| formula | space group | system | measured | functional | result |
|---|---|---|---|---|---|
| CFSr | C2/m | biaxially strained by -1.5% in the (001) plane | - | GW (G0W0@HSE06) | calculated smallest direct gap 6.893 eV |
| Ba2CdO2S2Zn | P3m1 | - | - | LDA | calculated smallest direct gap 2.153 eV |
| Al4BaO4Se4Sr | C222 | - | - | HSE06 | calculated smallest direct gap 3.864 eV |
| Ir2O8TiW | Cmm2 | biaxially strained by -0.5% in the (100) plane | - | LDA | calculated smallest direct gap 0.666 eV |
| At2GeSc2 | R-3m | biaxially strained by -1% in the (0001) plane | - | HSE06+D3(BJ) | calculated smallest direct gap 1.240 eV |
| GaSc2N3 | Cmcm | - | - | HSE06 | calculated smallest direct gap 2.480 eV |
| Ba4CaO5 | I4/m | using the Sr4CaO5 cell parameters | - | PBEsol+D3 | calculated smallest direct gap 1.979 eV |
| C20H19NO4 | P-1 | - | - | HSE06+D3(BJ) | calculated smallest direct gap 2.684 eV |
| PSb2Sr3 | P-62m | - | - | HSE06 | calculated smallest direct gap 1.426 eV |
| Al6As3GaP4 | R3m | - | - | HSE06 | calculated smallest direct gap 2.621 eV |
| Be2STe3Zn2 | R3m | +1.12% shear deformation between [11-20] and [0001] | - | r²SCAN | calculated smallest direct gap 1.211 eV |
| Cl2PtS | P-1 | - | - | HSE06 | calculated smallest direct gap 2.894 eV |
| C3I3N3 | R-3c | at 3 gigapascals | - | DD-r²SCANH | calculated smallest direct gap 3.987 eV |
| Nb2MoO8 | Cmm2 | - | - | DD-RSH-CAM | calculated smallest direct gap 3.627 eV |
| InAsS2 | C2/m | - | - | HSE06 | calculated smallest direct gap 1.776 eV |
| In2S3 | Cc | uniaxial [010] strain of -4.5% | unstrained In2S3 (β, tetragonal, spinel type, I41/amd): smallest direct gap = 2.03 eV | CAM-B3LYP | calculated smallest direct gap 5.386 eV |
| Pb4S4SeZn | R3m | - | - | HSE06 | calculated smallest direct gap 1.279 eV |
| SiSn | I-4 | +0.8% biaxial strain in the (001) plane | - | LDA | calculated smallest direct gap 0.606 eV |
| MgSe4Zn3 | P-4m2 | using the CdZn3Se4 cell parameters | - | HSE06 | calculated smallest direct gap 2.479 eV |
| 8H-CSi | - | - | CSi (cubic, F-43m): smallest direct gap = 6.0 eV (300 K) | GW (G0W0@HSE06) | calculated smallest direct gap 4.050 eV; median energy of the optical transitions 8.820 eV |
| O2SrZn | R-3m | biaxially strained by -1% in the (10-10) plane | O2SrZn (Pnma): band gap = 3.95 eV (nanostructure, optical absorption edge) | DSH | calculated smallest direct gap 5.881 eV |
| IrKSe2 | R-3m | using the KIrS2 cell parameters | - | HSE06 | calculated smallest direct gap 2.213 eV; shear modulus (Hill average) 46.09 GPa; Young's modulus (Hill average) 121.9 GPa; elastic constant C11 225.1 GPa; elastic constant C12 91.29 GPa; elastic constant C13 84.37 GPa |
| scrutinyite-type O2Sn | - | uniaxial [001] strain of +1.2% | O2Sn (Pbcn): band gap = 3.74 eV (film, optical transmission) | HSEsol | calculated smallest direct gap 3.009 eV; median energy of the optical transitions 10.76 eV |
| Na2CdCl4 | C2/m | - | - | r²SCAN | calculated smallest direct gap 4.357 eV |